| Compound | Space group | System | measured | Theory | Remark | Result |
|---|---|---|---|---|---|---|
| brookite TiO2 | - | +2.25% shear strain between [100] and [001] | unstrained TiO2 (P42/mnm): highest zone-centre phonon 828 cm⁻¹ (300 K, polarised Raman) | r2SCAN | without LO-TO splitting | highest phonon wavenumber at q = 0 (without LO–TO splitting) 861 cm^-1 |
| CaMo2O4 | #141 | - | - | LAK | - | largest on-site spin moment 2.251 Bohr magnetons |
| Na2PbGeTeSe3 | Cm | - | - | PBEsol | doubtful | static relative permittivity 30.4 |
| In2GaN3 | I-4m2 | - | - | PBEsol | - | V/N 14.0 Å³/atom |